YNbO4 (P2/c), Ca-on-Y substitution, 1 in 4; r2SCAN meta-GGA; calculated widest gap near the Fermi level 3.873 eV; calculated gap between filled and empty levels 0.000 eV; vs experiment: undoped YNbO4 (monoclinic fergusonite, C2/c): band gap 4.55 eV (powder, UV-vis diffuse reflectance)
ordered PbS0.8Te0.2 (C2/m); HSE06 hybrid DFT; calculated widest gap near the Fermi level 1.014 eV; calculated gap between filled and empty levels 1.014 eV
GeBiSbTe4 (R3m), neutral Bi vacancy defect, 28-atom cell; DFT-LDA; calculated widest gap near the Fermi level 0.579 eV; calculated gap between filled and empty levels 0.000 eV; vs experiment: undoped GeBiSbTe4 (trigonal, R-3m): band gap 0.2 eV
W3S4Se2 (Cm); rev-vdW-DF2; calculated widest gap near the Fermi level 0.960 eV; calculated gap between filled and empty levels 0.960 eV
ordered Mg0.5Zn0.5Te (P3m1), As-on-Te substitution (site 5 of 6), 16.7% As; GGA-PBEsol; calculated widest gap near the Fermi level 1.006 eV; calculated gap between filled and empty levels 0.000 eV
InGa4AlN6 (P3m1); PBE0@PBE; calculated widest gap near the Fermi level 2.686 eV; calculated gap between filled and empty levels 2.686 eV
PbSi5C6 (P3m1), neutral C vacancy defect (site 1 of 6), 36-atom cell; HSEsol (remark: doubtful: the moment doesn't fit the electron count, so bands are partly filled on this k-mesh); calculated widest gap near the Fermi level 0.832 eV; calculated gap between filled and empty levels 0.000 eV; net spin moment of the cell 1.333 μB; largest spin moment on one atom 0.151 μB
scotlandite (PbSO3), neutral Li interstitial defect, 40-atom cell; r2SCAN meta-GGA; calculated widest gap near the Fermi level 3.549 eV; calculated gap between filled and empty levels 0.000 eV
InGa5N6 (P1), neutral Ga vacancy (site 4 of 5), 24-atom cell; GGA-PBEsol (remark: doubtful: it relaxed to a cell whose proportions differ from the given one's by over 8%); calculated widest gap near the Fermi level 0.499 eV; calculated gap between filled and empty levels 0.000 eV
ordered Hf0.5Zr0.5GeO4 (I-4), neutral antisite Hf on the Ge sublattice (site 2 of 2), 24-atom cell; GGA-PBE; calculated widest gap near the Fermi level 4.080 eV; calculated gap between filled and empty levels 4.080 eV
ordered Ge0.5Si0.5O2 (P2_1/c); HSE06@PBE; calculated widest gap near the Fermi level 4.979 eV; calculated gap between filled and empty levels 4.979 eV
HfZrS4 (P-3m1), neutral O interstitial, under +1.5% of biaxial strain in the (0001) plane, 24-atom cell; HSE03; calculated widest gap near the Fermi level 1.378 eV; calculated gap between filled and empty levels 1.378 eV
ordered In0.5Al0.5N (Cm); HSE06 hybrid DFT; calculated widest gap near the Fermi level 1.896 eV; calculated gap between filled and empty levels 1.896 eV; vs experiment: In0.5Al0.5N (alloy, wurtzite, P63mc): optical gap 2.56 eV (film, sputtered on sapphire, degenerate n-type 10^20-10^21 cm-3, Burstein-Moss shifted)
GeBi2Te4 (R-3m); r²SCAN+rVV10; calculated widest gap near the Fermi level 0.878 eV; calculated gap between filled and empty levels 0.878 eV; vs experiment: band gap 0.18 eV
MgCdZnO3 (P3m1), neutral Zn vacancy defect, 24-atom cell; AM05; calculated widest gap near the Fermi level 0.881 eV; calculated gap between filled and empty levels 0.036 eV
W2MoS3Se3, sheet; PBE0@PBE; calculated widest gap near the Fermi level 2.876 eV; calculated gap between filled and empty levels 2.876 eV
t-Se; DFT-LDA (remark: doubtful: it relaxed to a cell whose proportions differ from the given one's by over 8%); calculated widest gap near the Fermi level 0.301 eV; calculated gap between filled and empty levels 0.301 eV; vs experiment: band gap 1.74 eV (hexagonal, 300 K)
ordered Sn0.125Si0.875C (Cm), neutral Si vacancy defect (site 5 of 7), 32-atom cell; GFN1-xTB (tight binding); calculated widest gap near the Fermi level 1.595 eV; calculated gap between filled and empty levels 0.089 eV
InGaAs2 (P1), neutral In-on-Ga antisite (site 1 of 3), 24-atom cell; HSE06 hybrid DFT; calculated widest gap near the Fermi level 0.770 eV; calculated gap between filled and empty levels 0.770 eV; vs experiment: Ga0.5In0.5As (alloy, F-43m): band gap 0.72 eV (polycrystal, 300 K, direct, n = 5e16 to 2.5e18 cm-3, photoconductivity)
Zn3S2Se (R3); r²SCAN+rVV10; calculated widest gap near the Fermi level 2.376 eV; calculated gap between filled and empty levels 2.376 eV
ordered Mg0.5Zn0.5O (P3m1), Cu-on-Zn substitution (site 2 of 2), 1 in 8; GGA-PBEsol; calculated widest gap near the Fermi level 0.759 eV; calculated gap between filled and empty levels 0.000 eV; vs experiment: Mg0.5Zn0.5O (alloy): band gap 4.5 eV (film)
ordered Hf0.5Ti0.5O2 (Pc), neutral Hf vacancy defect, 24-atom cell; GGA-PBEsol (remark: doubtful); calculated widest gap near the Fermi level 2.182 eV; vs experiment: Hf0.5Ti0.5O2 (orthorhombic, Pbcn): optical gap 3.42 eV (film, annealed, indirect allowed transition, XPS Hf:Ti 0.38:0.62, optical absorption)
ordered Al0.75In0.25Sb (P-43m), P-on-Sb substitution, 1 in 16; HSE06 hybrid DFT; calculated widest gap near the Fermi level 1.576 eV; calculated gap between filled and empty levels 1.576 eV
ordered Sn0.125Si0.875 (I-42m); mBJ; calculated widest gap near the Fermi level 1.101 eV; calculated gap between filled and empty levels 1.101 eV